BLYP run on WMoGe2Si2 (C2/m) (remark: doubtful: it includes the strain energy of another functional's geometry) finished: ΔHf = 0.19 eV/atom
PBE+D3 run on lithium copper chloride LiCuCl2 (P3m1, No. 156), (11-20) slab, 3.9 Å film finished: theoretical smallest direct gap = 2.502 eV
PBE run on zinc-blende HfC (F-43m), neutral Cu interstitial, 32-atom cell, Hf-rich (remark: doubtful: it includes the strain energy of another functional's geometry) finished: E_f = -0.45 eV
PBEsol run on ScIn2GaAl2N6 (Cm, No. 8) finished: atomic volume = 12.8 Å3/atom
PBE run on ordered InAl0.5Ga0.5O3 (R3, No. 146) finished: G_VRH = 76.18 GPa, Hill-averaged Young's modulus = 200.0 GPa, largest normal-mode wavenumber at the simulation cell's Brillouin-zone center = 625.3 cm⁻¹, ΔE_mix vs. R32 InGaO3 and R32 InAlO3 = -1.134 meV/atom, Poisson's ratio (Voigt–Reuss–Hill average) = 0.313, longitudinal wave speed cL in a polycrystal = 6.696 km/s
BLYP run on m-zirconium(IV) oxide finished: theoretical max. energy gap near EF = 3.546 eV, theoretical E_LUMO − E_HOMO = 3.546 eV [lab value: band gap 5.5 eV]
PBE run on w-BN (P63mc), (10-10) surface, 6.6 Å film finished: average nearest-neighbor distance ⟨dNN⟩ = 1.424 Å, film thickness t from the outermost nuclear positions = 8.095 Å, minimum nearest-neighbour distance = 1.424 Å
optB86b-vdW run on Si (Ia-3) finished: atomic volume = 18.4 Å3/atom [lab value: volume 18.26 Å³/atom (diffraction)]
PBE run on Nb3CN2 (P-6m2), (11-20) surface, 6.0 Å film finished: average nearest-neighbor distance ⟨dNN⟩ = 2.111 Å, film thickness t from the outermost nuclear positions = 4.302 Å, minimum nearest-neighbour distance = 2.033 Å
LDA run on lithium silver chloride LiAgCl2 (R3m, No. 160), (11-20) slab, 6.0 Å film (remark: doubtful: it includes the strain energy of another functional's geometry) finished: surface energy = 0.22 J m-2
r2SCAN run on ordered W0.75Mo0.25S2 (P-6m2, No. 187), point defect Bi_S (site 1 of 4), 1 in 24 (remark: doubtful) finished: total spin magnetic moment of the cell = 0.981 μB
LDA run on copper monoxide (CuO) (P6_3mc, No. 186) finished: density of states within about 0.4 eV of the Fermi energy = 1.097 states/eV per atom
PBE+D3(BJ) run on Ge2CO2 (I-4m2, No. 119), free-standing 2D crystal, 2 layers finished: energy of cleavage = 0.38 J m-2
r2SCAN run on MoSSe (P63mc), sheet, 3 layers (remark: doubtful) finished: CBM depth below vacuum = 5.75 eV
r2SCAN run on MgInPO5 (P2_1/c, No. 14) finished: atomic volume = 12.7 Å3/atom
PET-MAD-S 1.6 (machine-learned potential) run on In2TaVO8 (Amm2) finished: G_VRH = 41.08 GPa, Hill-averaged Young's modulus = 105.5 GPa, largest normal-mode wavenumber at the simulation cell's Brillouin-zone center = 933.0 cm⁻¹, ΔE_mix vs. Cmcm InVO4 and Cmcm InTaO4 = 9.391 meV/atom, Poisson's ratio (Voigt–Reuss–Hill average) = 0.284, longitudinal wave speed cL in a polycrystal = 4.867 km/s
PET-OMAD-S+D3(BJ) (machine-learned potential) run on ordered Al0.75In0.25P0.5As0.5 (P1, No. 1) finished: atomic volume = 22.2 Å3/atom
LAK run on beryllium zinc sulfide BeZn2S3 (P3m1, No. 156), (11-20) slab, 7.3 Å film finished: ionisation energy = 6.60 eV
r2SCAN run on ordered Ge0.5Sn0.5O2 (Cmmm, No. 65), point defect P_O (next to 2 Ge and 1 Sn), 1 in 16 finished: total spin magnetic moment of the cell = 1 μB, maximum local spin moment = 0.430 μB
PET-MAD-S 1.6 (machine-learned potential) run on gallium aluminum hydride GaAl2H9 (P-3m1, No. 164) finished: atomic volume = 10.0 Å3/atom
HSE06@PBE run on ordered Mg0.5Zn0.5Se, (11-20)-oriented film, about 8 Å thick finished: theoretical electronic band gap = 3.38 eV
PET-MAD-S 1.6 (machine-learned potential) run on Sc4InN5 (C2/m), (100) surface, 18.4 Å film finished: surface energy = 3.51 J m-2
PBEsol run on CaHF (F-43m) finished: theoretical max. energy gap near EF = 4.532 eV, theoretical E_LUMO − E_HOMO = 4.532 eV
SevenNet-0 (machine-learned potential) run on sodium iron cadmium arsenide Na2FeCdAs2 (P-4m2, No. 115), (001) slab, 7.2 Å film finished: surface energy = 0.16 J m-2
r2SCAN run on Pb2SSe (R-3m), (11-20) surface, 8.5 Å film finished: CBM depth below vacuum = 3.34 eV
PBEsol run on 3R-tungsten(IV) sulfide (R3m, No. 160), free-standing 2D crystal, 1 layer finished: effective mass of electrons = 0.31 m_0
r2SCAN run on tantalum(IV) carbide (TaC) (P6_3mc, No. 186), point defect V_Ta[0] (site 1 of 2), 32-atom cell finished: mean outward displacement of first-shell atoms from the defect site = 0.100 Å, displacement d_max of the most displaced host atom = 0.112 Å
PBE0 run on indium gallium aluminum phosphide InGaAlP3 (P3m1, No. 156), point defect Ge_In, 1 in 4 (remark: doubtful) finished: total spin magnetic moment of the cell = 0.490 μB, maximum local spin moment = 0.026 μB
PBEsol run on Ge7C (P3m1) finished: second-order elastic constant C33 = 197.9 GPa, second-order elastic constant C44 = 42.62 GPa, Poisson's ratio (Voigt–Reuss–Hill average) = 0.252, Vickers hardness (empirical model) = 7.173 GPa, longitudinal wave speed cL in a polycrystal = 5.165 km/s, polycrystalline transverse sound velocity = 2.974 km/s
PBE run on ordered Si0.875Ge0.125 (P-43m, No. 215) finished: atomic volume = 20.9 Å3/atom
PBE run on ordered Si0.125Ge0.875 (P-43m, No. 215) (remark: doubtful) finished: largest normal-mode wavenumber at the simulation cell's Brillouin-zone center = 343.0 cm⁻¹
r2SCAN run on cobalt nickel silicide Co3Ni2Si10 (C2/m, No. 12) finished: lattice constant a = 12.49 Å, lattice parameter b = 3.765 Å, unit-cell parameter c = 9.230 Å, crystal density = 5.052 g cm⁻³, average nearest-neighbor distance ⟨dNN⟩ = 2.288 Å, β angle of the conventional unit cell = 119.5 degrees